Ag5Cu3 in Pmm2 was studied in r2SCAN, where its E_f equals 0.07 eV atom⁻¹.

Within r2SCAN, LaAu2In2 in I4/mmm is found to have a computed band gap Eg of 0.00 eV.

Within rVV10, TaPdNiTe3 in P2_1/m (remark: without LO-TO splitting) is found to have a highest Γ-point phonon frequency of 232 cm-1.

the (110) La2ScAg surface in P4mm (15.1 Å thin film) was studied in WC (remark: doubtful: it includes the strain energy of another functional's geometry), where its surface energy equals 1.03 J/m².

Within r2SCAN, the (11-20) surface of RhZn2Ga in P63/mmc (10.4 Å film) is found to have a WF of 4.59 eV.

AlPd23Sn8 in P4/mmm was studied in r2SCAN, where its unit-cell parameter a equals 8.075 angstrom and its cell parameter along the c axis equals 7.866 angstrom.

Within HSE06, GaAl4PAs4 in Cm is found to have a unit-cell parameter a of 20.72 angstrom, a unit-cell edge length b of 3.990 angstrom, a cell parameter along the c axis of 5.635 angstrom, a density ρ of 3.764 g cm⁻³, a mean nearest-neighbour (NN) spacing of 2.425 angstrom and an angle β between the conventional lattice vectors a and c of 105.8 degrees.

Ca2Mg3Pd in R-3m was studied in PBEsol, where its DOS within ~0.4 eV of EF equals 0.629 states/eV per atom.

PdIr2Si2 in C2/m was studied in HSE06, where its DOS within ~0.4 eV of EF equals 0.357 states/eV per atom.

WMoRuNi in Pmmm was studied in r2SCAN, where its unit-cell parameter a equals 3.798 angstrom, its unit-cell edge length b equals 3.805 angstrom and its cell parameter along the c axis equals 3.820 angstrom.

Within PBEsol, Po in Pm-3m is found to have a V/N of 35.8 A^3/atom. Experiment gives it a volume of 37.43 Å³/atom (283 K, diffraction).

A neutral Zr antisite on the Hf site in HfZrCGe in P-6m2 (supercell size: 32 atoms) was studied in PBEsol, where its DOS within ~0.4 eV of EF equals 0.351 states/eV per atom.